Computed values

tantalum tungsten germanide TaWGe (P6̄2m, hexagonal)
functional: PET-OMat-S (machine-learned potential)
formation energy: -0.12 eV per atom

CaSnO3 (R-3), -4.5% biaxial strain in the (0001) plane, other dimensions held
functional: PBEsol
energy relative to the unstrained cell: 69.86 meV/atom
mean in-plane stress, positive in tension: -19.97 GPa

calcium nickel nitride Ca₂NiN₂ (C2/m, monoclinic)
functional: HSE06
volume: 15.2 Å³ per atom
expt.: Ca2NiN2 (I4/mmm): volume = 15.56 Å³/atom (297 K, diffraction)

cobalt gallium germanide Co₂GaGe (Fm3̄m, cubic)
functional: BEEF-vdW
lowest optical phonon at the zone centre (negative if imaginary): 182.5 cm⁻¹

LiSb₃O₄Br₂ (Amm2, orthorhombic)
functional: HSE06
volume: 17.6 Å³ per atom

Lu₄CO₃ (Cmmm, orthorhombic)
functional: PBEsol
density of states within about 0.2 eV of the Fermi level: 0.256 states/eV per atom

B2 cobalt monosilicide
functional: PBEsol
net magnetic moment: 0.24 μB per atom

C₁₂H₈Br₂AgN₄ (P1̄, triclinic)
functional: MS-B86bl
remark: doubtful: it includes the strain energy of another functional's geometry
formation energy: 0.09 eV per atom